DFT results

1. Au, Ag_Au center, 1 in 27: DFT-LDA (remark: doubtful: it includes the strain energy of another functional's geometry) substitutional energy -0.10 eV
2. ordered MoSe0.25Te1.75 (P3m1): r2SCAN+rVV10 computed maximum gap around the Fermi energy 0.463 eV, computed E_gap (HOMO-LUMO) 0.463 eV
3. B4 MgO (11-20), 6.6 Å film: GGA-PBE computed energy gap 3.06 eV [observed: bulk MgO (rock-salt, Fm-3m): band gap 8.0 eV (approximate value)]
4. TiO2-B (110), 10.7 Å film: RPBE E_vac − E_CBM 4.29 eV [observed: TiO2 (phase not stated): electron affinity 4.8 eV (single crystal, (110) face, derived from measured work function minus bulk Fermi level depth, UPS and conductivity)]
5. Bi1 Ge2 Sb1 Te5 (010) (Cm), 9.2 Å film: GGA-PBE specific surface energy 0.17 J m⁻²
6. Co-Ag-Ir compound CoAgIr (Imm2), (100)-oriented surface, 5.4 Å film: GGA-PBE net spin moment 1.02 μ_B/atom
7. HfZr2N3 (hafnium zirconium nitride) (Immm), (001)-oriented surface, 19.3 Å film: GGA-PBEsol specific surface energy 2.83 J m⁻²
8. ordered Sn0.5Si0.5 (I-4m2): MACE-MPA-0 (machine-learned potential) alloy formation energy referenced to the I41/amd phases of tin and silicon 206.6 meV per atom
9. Hf5ZrN6 (hafnium zirconium nitride) (P-6m2): PET-OMat-S (machine-learned potential) bulk modulus 238 GPa
10. W2MoSi6 (tungsten molybdenum silicide) (Immm), (001)-oriented surface, 4.8 Å film: DFT-LDA electron work function 4.99 eV
11. F1 N1 Pb1 Sn1 (Pmm2), ultrathin sheet, 1 layer: DFT-LDA (remark: doubtful) E_vac − E_CBM 4.91 eV
12. InCu7O4 (C2/m), neutral O vacancy (3-fold site), 24-atom cell: PBE0 (remark: doubtful: the k-points may have missed a band edge, or a crossing of bands) computed maximum gap around the Fermi energy 1.499 eV, computed E_gap (HOMO-LUMO) 1.499 eV
13. O8 Sc1 Si2 Ta1 (I-4m2), Ga_Si center (site 2 of 2), 1 in 6: SCAN total magnetization of the cell 0.998 Bohr magnetons, largest atomic spin magnetic moment 0.132 Bohr magnetons
14. InAs, (110) film, about 9 Å thick, with Sb for the outermost As: GGA-PBE mean NN distance 2.690 Å, thickness between the outermost atoms 7.643 Å, substituent–host nearest-neighbor distance in the film 2.802 Å
15. LaYSc2O6 (I-42m): GGA-PBEsol average volume per atom 12.6 Å3/atom
16. pseudocubic CdIn2Se4, Va_In^0 center, 28-atom cell: GGA-PBE total magnetization of the cell 0.926 Bohr magnetons, largest atomic spin magnetic moment 0.077 Bohr magnetons
17. ZrSn4S10 (zirconium tin sulfide) (P-3m1): PBE+D3(BJ) cell parameter a 3.660 Å, lattice parameter c 28.91 Å
18. Al5GaN6 (aluminum gallium nitride) (P31m), N_i^0 center, 36-atom cell: HSE06@PBE (remark: doubtful) computed maximum gap around the Fermi energy 1.756 eV
19. Sr-Au compound SrAu2 (P6/mmm): SevenNet-l3i5 (machine-learned potential) average volume per atom 26.3 Å3/atom [observed: SrAu2 (Imma): volume 24.15 Å³/atom (diffraction)]
20. Li-Rh-Al compound LiRhAl2 (Fm-3m): GGA-PBE (remark: doubtful: it includes the strain energy of another functional's geometry) E_form -0.69 eV/atom
21. Hf2 N2 S1 (11-20) (P63/mmc), 3.6 Å film: GGA-PBE E_vac − E_VBM 5.65 eV
22. ordered Hf0.5Zr0.5C (R-3m), Va_C^0 center, 28-atom cell, from the pure elements: MACE-MPA-0 (machine-learned potential) defect formation enthalpy ΔHf 1.12 eV
23. AlB2-type HfB2, Va_Hf^0 center, 24-atom cell: GGA-PBEsol DOS near EF (about ±0.4 eV) 0.160 states/eV per atom
24. InTe (indium telluride) (Fm-3m): revPBE DOS near EF (about ±0.2 eV) 0.528 states/eV per atom, Fermi-surface average of vF 8.815 10⁵ m/s
25. ScGaIn2O6 (scandium gallium indium oxide) (R3): WC (remark: doubtful: it includes the strain energy of another functional's geometry) E_form -2.17 eV/atom
26. rock-salt LaTe (Fm-3m), (001) surface, 6.4 Å film: revPBE+D3(BJ) DOS near EF (about ±0.2 eV) 0.440 states/eV per atom
27. SnGeSTe (Cm): BLYP (remark: doubtful: it includes the strain energy of another functional's geometry) E_form -0.18 eV/atom
28. NiAs-type ScTe (10-10), 14.0 Å film: GGA-PBEsol mean NN distance 2.863 Å, geometric slab thickness excluding atomic radii 12.92 Å, shortest interatomic contact 2.806 Å
29. Na4RuPtSb4 (P-1), neutral Sb vacancy, 30-atom cell: revTPSS DOS near EF (about ±0.4 eV) 0.490 states/eV per atom
30. SiGe (P3m1), (11-20) surface, 7.9 Å film, hydrogen-capped: HSE06@PBE computed Eg (direct) 1.822 eV
31. GeSe2, Zr substituting for Ge in a sheet, 1 in 12: DFT-LDA electron work function 5.89 eV
32. HfTaNbC3 (hafnium tantalum niobium carbide) (Imm2), (010)-oriented surface, 9.0 Å film: GGA-PBEsol electron work function 3.52 eV